{"formula": "K2TlVSe4", "sg": "I-42m", "case": "-2% uniaxial strain along [001]", "xc": "r2SCAN", "strain energy [meV per atom]": 2.060, "axial stress under uniaxial loading (tensile positive) [GPa]": -1.097}
{"formula": "TaAgPtZn", "sg": "I-4m2", "xc": "vdW-DF", "mean atomic volume [Å³/atom]": 16.9}
{"formula": "Ta2O5 (tantalum pentoxide)", "sg": "Cmmm", "xc": "HISS+SOC", "computed lowest direct bandgap [eV]": 4.975, "observed": "Ta2O5 (Amm2): band gap = 4.0 eV (powder, diffuse reflectance)"}
{"formula": "ScIn2AlN4", "sg": "R-3m", "xc": "LAK", "computed lowest direct bandgap [eV]": 2.582}
{"formula": "ordered Sr0.8Ba0.2Te", "sg": "I4/mmm", "xc": "MACE-MPA-0 (machine-learned potential)", "elastic stiffness coefficient c44 [GPa]": 15.52, "Hill-averaged Poisson ratio": 0.238, "polycrystalline longitudinal sound velocity [km/s]": 3.587, "polycrystalline shear wave velocity [km/s]": 2.104, "θ_D from elastic constants [K]": 204.4}
{"formula": "BeCu2", "sg": "I4/mmm", "xc": "SCAN+rVV10", "ρ_0λ along c [10⁻¹⁶ Ω m²]": 8.490}
{"formula": "K2RbBiF6", "sg": "R3", "xc": "PBEsol", "elastic stiffness coefficient c44 [GPa]": 11.02, "maximum phonon frequency at Γ (simulation cell) [cm-1]": 416.7, "mixing energy relative to Rb3BiF6 and K3BiF6 in the R3 structure [meV per atom]": 1.304, "Hill-averaged Poisson ratio": 0.331, "polycrystalline longitudinal sound velocity [km/s]": 3.176, "polycrystalline shear wave velocity [km/s]": 1.596}
{"formula": "TaPd2Ni", "sg": "P4/mmm", "xc": "r2SCAN", "mean atomic volume [Å³/atom]": 14.3}